Calculated properties

| Crystal | Symmetry | System | Functional | Volume [Å³/atom] | measured |
|---|---|---|---|---|---|
| A15 Nb3Pt | Pm-3n | - | HSE03 | 17 | volume = 16.96 Å³/atom (diffraction) |
| Na₄H₄TeS₃ | Cm | - | r²SCAN+D3(BJ) | 18 | - |
| SnGe3O8 | Cmmm | - | LDA | 10 | - |
| Cd₃Hg₂Zn₃S₈ | P3m1 | at 4.5 GPa | Stillinger-Weber (force field) | 22 | - |
| SrOs₂O₆ | P3̄1m | - | GGA-PBEsol | 14 | - |
| BaLaIr₂Ge₂ | P4mm | - | vdW-DF-C09 | 23 | - |
| Au5Sn | R32 | - | r²SCAN | 18 | volume = 17.88 Å³/atom (diffraction) |
| YVB₄ | P6/mmm | - | GGA-PBEsol | 9 | - |
| Hg₂InAlI₄ | P1 | - | HSE | 44 | - |
| CdZnS2 | Pmn21 | - | PET-OMat-S (machine-learned potential) | 23 | - |
| TiHfTaGe₆ | P2 | at 4.5 GPa | r²SCAN | 16 | - |
| Ba₂Ag₅BiSe₅S | Cm | - | PET-MAD-S 1.6+D3(BJ) (machine-learned potential) | 25 | - |
| Ca₄N₂ClI | R3̄m | +2.4% biaxial strain in the (11-20) plane | r²SCAN+D4 | 21 | - |
| CaYS2 | P4/mmm | - | LDA | 20 | - |
| V5Ni | Cmmm | - | GGA-PBEsol | 12 | - |
| TiTa2Sb | P42/mmc | - | GGA-PBEsol | 18 | - |